First-principles data

MnCoNi2 [Pmmm], -3% uniaxial strain along [100]
functional: MEAM (force field)
volume: 11.2 Å³ per atom

Sb2Te3, sheet
functional: LDA
remark: doubtful
hole mass (harmonic mean over directions): 0.568 m_e

BiTeCl [P63mc], +2% biaxial strain in the (0001) plane
functional: HSE06@PBE
calculated smallest direct gap: 1.530 eV
lab value: BiTeCl (P63mc): band gap = 0.77 eV (an absorption edge that doping may raise slightly, at 5 K, by infrared transmission, on thin flakes)

Ni7Co2Fe2Ti [P-4m2, no. 115], at the lattice parameters of MnFe2Co2Ni7
functional: MS2
calculated band gap: 0.00 eV